compound; space group; case; method; remark; result; expt.
LiMoS2; P-1, No. 2; neutral vacant sulfur site (site 2 of 4), 32-atom cell, μ_i = μ_i(pure element); LDA; doubtful: it includes the strain energy of another functional's geometry; formation energy 4.34 eV; -
FLa2NSe; C2/m, No. 12; (110) face, film thickness 15.1 Å; r²SCAN; -; theoretical smallest direct gap 2.461 eV; -
tetragonal perovskite NbO3Sr; I4/mcm, No. 140; (100) face, film thickness 8.5 Å; r²SCAN; -; work function 2.67 eV; -
Cs3FH2; I4/mmm, No. 139; (110) face, film thickness 9.2 Å; r²SCAN; -; theoretical band gap 2.88 eV; -
MgRhY2; P4/mmm, No. 123; neutral helium at an interstitial site, 32-atom cell, μ_i = μ_i(pure element); PBEsol; -; formation energy 1.64 eV; -
Au2Ca2La; P4/mbm, No. 127; (101) face, film thickness 7.6 Å; PBEsol; -; density of states within about 0.2 eV of the Fermi level 0.928 states/eV per atom; -
IrO6PdSr2; P-1, No. 2; neutral vacant strontium site, 30-site supercell; HISS; doubtful; "net spin moment of the cell 7 μB; largest spin moment on one atom 1.359 μB"; -
Co3Ru2; -; thin film exposing the (001) face, ~13 Å thick ({110} of the parent cubic lattice), outermost Ru replaced by Pd; vdW-DF-C09; -; work function 4.55 eV; -
2H-silver aluminate; -; (10-10) face, film thickness 5.0 Å; HISS; -; theoretical band gap 3.21 eV; bulk AgAlO2 (orthorhombic β, Pna21): band gap = 2.95 eV
face-centered cubic cobalt; -; -; r²SCAN; -; "density of states within about 0.4 eV of the Fermi level 0.722 states/eV per atom; spin polarisation near the Fermi level -63.64 %; largest spin moment on one atom 1.932 μB"; Co (cubic close-packed (fcc), nanocrystalline, Fm-3m): ordered moment = 1.8 μB (film, 21.6 nm, for Co, 300 K, SQUID magnetometry)
Br2Ca3ClP; P4/mmm, No. 123; -; vdW-DF2; -; bulk modulus 38 GPa; -
Cu2GaTi3; P4/mmm, No. 123; (101) face, film thickness 10.8 Å; vdW-DF3-opt1; -; theoretical band gap 0.00 eV; -